DFT results

Cu2CdSiSTe3 (Cm)
functional: DD-RSH-CAM
computed electronic band gap: 1.55 eV

ordered In0.5Al0.5P (P-4m2), +3% (001) biaxial strain
functional: PBEsol
computed electronic band gap: 1.51 eV
experiment: In0.5Al0.5P (zincblende random alloy, F-43m): smallest direct gap = 2.6 eV (film, low-temperature optical absorption)

BeO (beryllia) (Pm-3n)
functional: evGW0@r²SCAN
computed electronic band gap: 7.98 eV
experiment: BeO (wurtzite, P63mc): band gap = 10.5 eV (approximate value)

Na2SrBiF (P4/mmm)
functional: HSE06
computed electronic band gap: 0.82 eV

Sr3Ag2Zn (P2/m)
functional: r2SCAN
computed electronic band gap: 0.00 eV

InGa5Sb6 (R3)
functional: MS-PBEl
computed electronic band gap: 0.00 eV

K2BaMo2O8 (R-3m), under uniaxial strain of -2% in the [1-100] direction
functional: HSE06
computed electronic band gap: 5.96 eV

CaZrN2 (R-3m)
functional: LDA
computed electronic band gap: 0.30 eV

Ag2RhO2F (P-3m1)
functional: r2SCAN
computed electronic band gap: 0.32 eV

MgPb2Sn2Se5 (R3m)
functional: rMS-RPBEl
remark: doubtful: the gap is so narrow that the bands may be crossed or inverted
computed electronic band gap: 0.09 eV

AgAlSnTe4 (I-4)
functional: TASK
computed electronic band gap: 1.19 eV

TaTe4 (P4/mcc), -0.8% uniaxial strain along [001]
functional: HSE06
computed electronic band gap: 0.00 eV
experiment: unstrained TaTe4 (P4/mcc): band gap = 0 eV (metallic, no gap)